First-principles data

- AuCu3(100) surface (space group I4/mmm), film thickness 7.4 Å: DFT-r2SCAN (remark: doubtful) electronic DOS in a window of about ±0.2 eV centered on the Fermi energy 0.299 states/eV per atom
- AsCu5Pt6(001) surface (space group Immm), film thickness 5.9 Å: DFT-PBEsol (remark: doubtful) electronic DOS in a window of about ±0.2 eV centered on the Fermi energy 0.578 states/eV per atom
- Cu5Sn (space group F-43m): DFT-PBEsol electronic DOS in a window of about ±0.4 eV centered on the Fermi energy 0.387 states/eV per atom
- Ba8PPd3 (space group R-3m), neutral Pd-site vacancy (VPd), supercell size: 24 atoms: DFT-HSE06 electronic DOS in a window of about ±0.4 eV centered on the Fermi energy 0.717 states/eV per atom
- Pd2SnTi2(10-11) surface (space group R-3m), film thickness 7.4 Å: MS0 WF 3.83 eV
- Al5Rh4Ti (space group P4/mmm): PET-OMAD-S (machine-learned potential) lowest zone-center optical phonon frequency (negative if imaginary) 73.29 1/cm
- CoFe5Pt4(110) surface (space group Pmmm), film thickness 4.3 Å: PBEsol+SOC net spin moment 1.88 Bohr magnetons per atom
- CoY3(100) surface (space group Pnma), film thickness 10.3 Å: DFT-r2SCAN electronic DOS in a window of about ±0.2 eV centered on the Fermi energy 1.018 states/eV per atom
- C3TaTi2 (space group P-3m1): DFT-HSE06 electronic DOS in a window of about ±0.4 eV centered on the Fermi energy 0.196 states/eV per atom
- AlB2-type yttrium diboride (space group P6/mmm): PET-MAD-S 1.6 (machine-learned potential) volume per atom 12.2 Å³/atom [lab value: volume 11.98 Å³/atom (diffraction)]
- Pt5Sn2 (space group P4/mmm), Au on the Pt site (AuPt) (12-fold site), substitution level 1/20: DFT-r2SCAN cell parameter a 4.044 Å, unit-cell parameter c 7.556 Å, average distance from the dopant site to its 12 nearest neighbors 2.857 Å, relative change in volume per atom 0.536 %
- B5GaP6 (space group P1): DFT-PBEsol (remark: doubtful: it relaxed to a cell whose proportions differ from the given one's by over 8%) electronic DOS in a window of about ±0.4 eV centered on the Fermi energy 0.044 states/eV per atom
- Rb4PbBr6 (space group R-3c), Se substituting for Br, 8.33% Se: BLYP total spin magnetic moment of the cell 0.999 Bohr magnetons, highest spin magnetic moment among all atomic sites 0.311 Bohr magnetons
- strontium tellurate (space group C2/c), neutral O-site vacancy (VO) (next to 1 Te), supercell size: 24 atoms: Hartree-Fock calculated width of the largest electronic gap close to E_F 10.96 eV, calculated energy gap between occupied and unoccupied states 10.96 eV
- S7SeVW3 (space group P3m1), neutral S-site vacancy (v_S) (site 6 of 7), supercell size: 36 atoms: r²SCAN+D3(BJ) electronic DOS in a window of about ±0.4 eV centered on the Fermi energy 0.129 states/eV per atom, spin polarization near E_F -43.00 %, total spin magnetic moment of the cell 2.799 Bohr magnetons, highest spin magnetic moment among all atomic sites 0.929 Bohr magnetons
- Bi2S4Sb4Te5 (space group Cm): optPBE-vdW (remark: doubtful: the gap is so narrow that the bands may be crossed or inverted) calculated energy band gap 0.09 eV
- MnPdTe4 (space group C2/m): DFT-PBEsol net spin moment 0.42 Bohr magnetons per atom
- Ba2Bi2Se5 (space group P-3m1), neutral Bi antisite on the Se site (BiSe) (next to 6 Ba), supercell size: 36 atoms: DFT-r2SCAN calculated width of the largest electronic gap close to E_F 0.449 eV, calculated energy gap between occupied and unoccupied states 0.000 eV
- As3Ga7P4 (space group Imm2), Al on the Ga site (AlGa) (next to 3 As and 1 P), substitution level 1/14: DFT-PBEsol ΔE_sub -0.24 eV
- KH2NiPO5 (space group Pmn21): DFT-PBEsol lowest zone-center optical phonon frequency (negative if imaginary) 90.98 1/cm
- HgSe2Zn(110) surface (space group I-42d), film thickness 10.4 Å: DFT (LDA) (remark: doubtful: it includes the strain energy of another functional's geometry) surface energy γ 0.39 J m⁻²
- Cr3Pd2(110) surface (space group I4/mmm), film thickness 7.8 Å: DFT-PBEsol surface energy γ 2.39 J m⁻²
- rutile germanium oxide (space group P42/mnm), P on the Ge site (PGe), substitution level 1/16: DFT-r2SCAN ΔE_sub 1.91 eV
- AgHf2Nb(110) surface (space group P4/mmm), film thickness 7.1 Å: HISS calculated energy band gap 0.00 eV
- CoCrHf (space group Amm2), Mn on the Co site (MnCo) (next to 2 Co, 4 Cr and 6 Hf), substitution level 1/12: r²SCAN+rVV10 electronic DOS in a window of about ±0.4 eV centered on the Fermi energy 1.004 states/eV per atom
- BaGa5, film with its surfaces parallel to the (10-10) planes, ≈8 Å thick, Ga → Al substitution at the outermost Ga sites: DFT-PBEsol WF 4.05 eV
- CoNi3(100) surface (space group Imm2), film thickness 7.3 Å: DFT (LDA) WF 4.37 eV
- Au2Pd5Sb (space group C2/m), neutral Sb-site vacancy (VSb), supercell size: 32 atoms, reference: pure elements: MACE-MPA-0 (machine-learned potential) defect formation enthalpy ΔH_f 2.93 eV
- MgPd5Al4 (space group P4/mmm): r²SCAN+D3(BJ) electronic DOS in a window of about ±0.2 eV centered on the Fermi energy 0.332 states/eV per atom
- CoRuSc2 (space group P4/mmm): PET-OMat-S (machine-learned potential) lowest zone-center optical phonon frequency (negative if imaginary) 136.9 1/cm
- Au3Pd4 (space group Immm): DFT-HSE06 calculated energy band gap 0.00 eV
- Cd2ORb2Se2 (space group C2/m), neutral Rb-site vacancy (VRb), supercell size: 28 atoms, reference: pure elements: GAM (remark: doubtful: it includes the strain energy of another functional's geometry) defect formation enthalpy ΔH_f 2.67 eV